Calculated properties

ZrCd2 (I4/mmm, #139) by PET-OMAD-S (machine-learned potential) → heat of formation -0.15 eV/atom
SnSi4C5 (I-4m2), -1.5% biaxial strain in the (001) plane by GFN1-xTB (tight binding) → average volume per atom 11.5 Å3/atom
Zr3CN (R3c) by PET-OMAD-S (machine-learned potential) → average volume per atom 14.5 Å3/atom
Cu3TaTe3Se (R3m, #160), (10-10) plane strained biaxially by +2.4%, remaining dimensions unchanged by GGA-PBEsol (remark: doubtful) → mean biaxial stress (tension positive) 1.959 GPa
RePtSb (F-43m, #216) by AM05 (remark: without LO-TO splitting) → ω_max(Γ) 160 cm^-1
CaCdZn10 (P6/mmm), +3.6% uniaxial strain along [11-20] by r²SCAN (remark: doubtful) → E_strained − E_unstrained -0.361 meV atom⁻¹
Zr3TiSe8 (Pmm2) by r²SCAN (remark: doubtful) → CBM effective mass 3.16 m0
HfTaSe4 (P2/m, #10) by PBE+D3(BJ) → heat of formation -1.04 eV/atom
Ge3N4 (I-43d) by PBE0@PBE → theoretical energy gap 3.70 eV
ordered Ga0.25Al0.75N (P-43m, #215) by PBEsol+D3(BJ) → Hill-averaged shear modulus G_H 112.1 GPa, aggregate Young's modulus Y (VRH) 285.1 GPa, elastic constant C11 289.3 GPa, elastic constant C12 167.7 GPa, elastic constant C44 168.7 GPa
Ca2ZnN2 (I4/mmm) by GGA-PBEsol → lowest optical phonon frequency at Γ (imaginary shown as negative) 163.0 cm^-1
cubic potassium antimonide, at 1.5 GPa by GW (G0W0@PBE) (remark: doubtful: the step to a band edge, which was taken from another method's bands, may not hold here) → theoretical energy gap 2.08 eV [experiment: K3Sb (cubic, Fm-3m): band gap 1.4 eV (p-type photocathode)]
K2NiF4-type barium orthostannate, biaxial ε_∥ = -1.5%, (001) plane by HSE06@PBE → theoretical lowest direct bandgap 4.782 eV
HInO2 (Pmn21) by GGA-PBE → lowest optical phonon frequency at Γ (imaginary shown as negative) 100.2 cm^-1, direction-averaged optical dielectric constant 4.292, polarization-averaged long-wavelength refractive index 2.072
GeSiO4 (I-4) by GGA-PBE (remark: without LO-TO splitting) → ω_max(Γ) 981 cm^-1
ScCa2TaO6 (Pmm2, #25), at the lattice parameters of ScPb2TaO6 by HSE → theoretical lowest direct bandgap 4.479 eV
lithium zirconium nitride (P-3m1, #164), +3% [11-20] uniaxial strain by GW (G0W0@PBE) → theoretical energy gap 2.57 eV
LuMn6Sn4Ge2 (P6/mmm, #191) by GGA-PBE → lattice parameter along the a axis 5.330 angstrom, c-axis lattice parameter 8.681 angstrom
ordered Ta0.5Nb0.5N (P-6m2, #187), strained +3.6% in shear between [1-100] and [0001] by GGA-PBEsol → mean distance to the closest neighbouring atom 2.161 angstrom, minimum distance from Ta to its nearest neighbors 2.156 angstrom, longest Ta bond length in the first coordination shell 2.230 angstrom
indium monosulfide (R3m, #160), at the lattice parameters of InSe by TASK → theoretical lowest direct bandgap 1.480 eV [experiment: unstrained InS (β, orthorhombic): smallest direct gap 2.58 eV]
Cd2SnGeAs4 (P1) by PET-OMat-S (machine-learned potential) → bulk modulus K 46 GPa
ordered CsI0.75Br0.25 (Im-3m, #229), at 3 GPa by GGA-PBE (remark: without LO-TO splitting) → ω_max(Γ) 98 cm^-1
Ge3S5Se (P3m1, #156), at the lattice parameters of Sn3S5Se by PBE+D3(BJ) → bulk modulus K 12 GPa
ZrPI, two-dimensional (2D) nanosheet, ε_biax = +1% in plane by GGA-PBEsol (remark: doubtful) → valence band maximum below the vacuum level 6.47 eV
Si7C3Ge4 (R3m), -3% biaxial strain in the (0001) plane by PET-OMat-S (machine-learned potential) → E_strained − E_unstrained 11.95 meV atom⁻¹, mean biaxial stress (tension positive) -3.587 GPa
stannite-type copper manganese tin sulfide, biaxial ε_∥ = +0.75%, (100) plane by GGA-PBE → net magnetization 0.61 μB per atom [experiment: unstrained Cu2MnSnS4 (I-42m): saturation moment per atom 0.5875 μB (in a saturating field, 1.4 K, vibrating-sample magnetometry)]
Ru3Cu (P-6m2) by PET-OMat-S (machine-learned potential) → average volume per atom 13.5 Å3/atom
ScSbSe2Te (R3m) by LDA (VWN) → hole conductivity effective mass (directional harmonic mean) 0.785 m0
Bi2OSe2, two-dimensional (2D) nanosheet by GGA-PBE → valence band maximum below the vacuum level 5.30 eV
HfPbSi2N4O2 (P1, #1) by HSE06@PBE → theoretical lowest direct bandgap 2.643 eV
Sn7C (Cm, #8) by GGA-PBEsol → heat of formation 0.42 eV/atom
ordered Sc0.5Al0.5N (P4/mmm, #123), biaxial ε_∥ = +0.8%, (110) plane by HSE03 → theoretical lowest direct bandgap 1.610 eV